Simulation summary

We ran vdW-DF3-opt2 on a (10-10)-oriented Y3AuZn2 surface (P-3m1) (13.0 Å film) and found that its density of states N(E) averaged over approximately EF ± 0.2 eV is 0.974 states/eV per atom.
We ran HSEsol on the (001) surface of selenium (Se) (Cmcm) (11.3 Å film) (remark: doubtful) and found that its density of states N(E) averaged over approximately EF ± 0.2 eV is 0.208 states/eV per atom.
We ran DFT-r2SCAN on a (10-10)-cut slab of YPt2Sn (about 12 Å thick, with Ni for the outermost Pt) and found that its density of states N(E) averaged over approximately EF ± 0.2 eV is 0.513 states/eV per atom.
We ran HISS on a (11-20)-oriented Zr2Sn surface (P6_3/mmc) (10.0 Å film) (remark: doubtful) and found that its density of states N(E) averaged over approximately EF ± 0.2 eV is 0.442 states/eV per atom.
We ran DFT-PBEsol on La5GaSe4 (I4/m) and found that its density of states N(E) averaged over approximately EF ± 0.2 eV is 0.487 states/eV per atom, its modulus of rigidity (Hill average) is 35.66 GPa, its E_Hill is 91.48 GPa, its elastic stiffness coefficient c11 is 151.6 GPa, its elastic stiffness coefficient c12 is 39.20 GPa and its elastic stiffness coefficient c13 is 18.40 GPa.
When a (010)-oriented Ta3NbV surface (C2/m) (6.8 Å film) is calculated with DFT-HSE06, the density of states N(E) averaged over approximately EF ± 0.2 eV is 0.980 states/eV per atom.
We ran DFT-PBEsol on UGeTe (I4/mmm) and found that its density of states N(E) averaged over approximately EF ± 0.2 eV is 2.249 states/eV per atom, its spin polarization around the Fermi energy is 78.99 % and its largest on-site spin moment is 1.643 μ_B. Measurements on UGeTe (I4/mmm) find an ordered moment of 1.5 μB (for U, 4 K, neutron powder diffraction).
When a (010)-cut slab of AgCo2NiF8 (about 10 Å thick (on the ordered crystal's own axes), with Br for the outermost F) is calculated with DFT-HSE06, the density of states N(E) averaged over approximately EF ± 0.2 eV is 0.245 states/eV per atom, the spin polarization around the Fermi energy is -80.50 % and the largest on-site spin moment is 3.010 μ_B.
We ran DFT-PBEsol on a (010)-oriented Ba3Cu2O5 surface (Immm) (8.1 Å film) and found that its density of states N(E) averaged over approximately EF ± 0.2 eV is 0.706 states/eV per atom.
When a (010)-oriented LaPdAuSn2 surface (P2_1/m) (6.9 Å film) is calculated with DFT-HSE06 (remark: doubtful), the density of states N(E) averaged over approximately EF ± 0.2 eV is 0.423 states/eV per atom.
We ran optB86b-vdW on a (11-20)-oriented Ru3Ni surface (P-6m2) (5.3 Å film) and found that its density of states N(E) averaged over approximately EF ± 0.2 eV is 1.627 states/eV per atom, its spin polarization around the Fermi energy is -3.59 % and its largest on-site spin moment is 0.413 μ_B.
When a (100)-cut slab of Au3Ag8 (about 9 Å thick ({510} on the underlying cubic axes), with Cu for the outermost Ag) is calculated with DFT-HSE06, the density of states N(E) averaged over approximately EF ± 0.2 eV is 0.215 states/eV per atom.
When a (10-10)-cut slab of Ca3PtAl3Sn2 (about 12 Å thick (on the ordered crystal's own axes)) is calculated with mBEEF, the density of states N(E) averaged over approximately EF ± 0.2 eV is 0.457 states/eV per atom.
When a (11-20)-oriented Ru2CoNi2Al3 surface (R3m) (6.1 Å film) is calculated with BLYP, the density of states N(E) averaged over approximately EF ± 0.2 eV is 0.932 states/eV per atom, the spin polarization around the Fermi energy is -39.75 % and the largest on-site spin moment is 1.827 μ_B.
We ran DFT-HSE06 on Fe5Co3PtNi (P4mm) and found that its density of states N(E) averaged over approximately EF ± 0.2 eV is 0.219 states/eV per atom, its spin polarization around the Fermi energy is -5.73 % and its largest on-site spin moment is 3.475 μ_B.
When a (001)-cut slab of Mg2YNi (about 12 Å thick (on the ordered crystal's own axes), with In for the outermost Mg) is calculated with DFT-PBEsol, the density of states N(E) averaged over approximately EF ± 0.2 eV is 0.773 states/eV per atom.
We ran DFT-HSE06 on a (010)-oriented Y3RhPd2InSn2 surface (Amm2) (6.6 Å film) (remark: doubtful) and found that its density of states N(E) averaged over approximately EF ± 0.2 eV is 0.333 states/eV per atom.
We ran DFT-PBEsol on a (100)-oriented NbPtPd4 surface (Cmmm) (5.9 Å film) and found that its density of states N(E) averaged over approximately EF ± 0.2 eV is 0.847 states/eV per atom.
We ran DFT-PBEsol on a (101)-oriented Hf4IrAs surface (P4/mcc) (4.2 Å film) and found that its density of states N(E) averaged over approximately EF ± 0.2 eV is 0.995 states/eV per atom.
When a (110)-oriented HfTaC2 surface (P4/nmm) (4.5 Å film) is calculated with r2SCAN+SOC, the density of states N(E) averaged over approximately EF ± 0.2 eV is 0.302 states/eV per atom.
When a (10-10)-oriented La2Ir surface (P-3m1) (10.9 Å film) is calculated with DFT-PBEsol, the density of states N(E) averaged over approximately EF ± 0.2 eV is 0.993 states/eV per atom.
We ran DFT-r2SCAN on a (110)-oriented Nb4Ru5Zn surface (P4/mmm) (8.9 Å film) (remark: doubtful) and found that its density of states N(E) averaged over approximately EF ± 0.2 eV is 0.584 states/eV per atom.
We ran vdW-DF2 on a (10-10)-cut slab of Ta2Fe3Co (about 12 Å thick (on the ordered crystal's own axes), with Ru for the outermost Fe) and found that its density of states N(E) averaged over approximately EF ± 0.2 eV is 1.299 states/eV per atom, its spin polarization around the Fermi energy is -4.64 % and its largest on-site spin moment is 1.310 μ_B.
When LaYAgZn (P4mm) is calculated with WC, the density of states N(E) averaged over approximately EF ± 0.2 eV is 0.989 states/eV per atom and the ⟨vF⟩ is 2.699 10⁵ m/s.
When a (11-20)-oriented V3AgS6 surface (R-3) (10.9 Å film) is calculated with DFT-PBEsol (remark: doubtful: the cells may differ in a second way, such as a distortion that only some of them made, so their differences needn't come from the stated change), the density of states N(E) averaged over approximately EF ± 0.2 eV is 0.449 states/eV per atom.
When a (0001)-oriented Ru3Co surface (P6_3/mmc) (4.2 Å film) is calculated with DFT-PBEsol, the density of states N(E) averaged over approximately EF ± 0.2 eV is 1.322 states/eV per atom, the spin polarization around the Fermi energy is -26.61 % and the largest on-site spin moment is 0.780 μ_B.
We ran r2SCAN+SOC on Mg4Sn3 (Immm) and found that its density of states N(E) averaged over approximately EF ± 0.2 eV is 0.352 states/eV per atom.
When TlSe-type InGaSe2 (I4/mcm) is calculated with r2SCAN+SOC, the density of states N(E) averaged over approximately EF ± 0.2 eV is 0.087 states/eV per atom.
We ran DFT-HSE06 on a (11-20)-oriented LaYBiTe surface (R3m) (6.7 Å film) and found that its density of states N(E) averaged over approximately EF ± 0.2 eV is 0.351 states/eV per atom.
When Sc4RhPd3 (P4/mmm) is calculated with DFT (LDA), the density of states N(E) averaged over approximately EF ± 0.2 eV is 0.616 states/eV per atom.
We ran DFT-r2SCAN on a (100)-oriented Au2Ag surface (Pnma) (11.6 Å film) and found that its density of states N(E) averaged over approximately EF ± 0.2 eV is 0.292 states/eV per atom.
When a (100)-oriented CaRuCuSi2 surface (I-4m2) (9.9 Å film) is calculated with DFT-HSE06, the density of states N(E) averaged over approximately EF ± 0.2 eV is 0.380 states/eV per atom.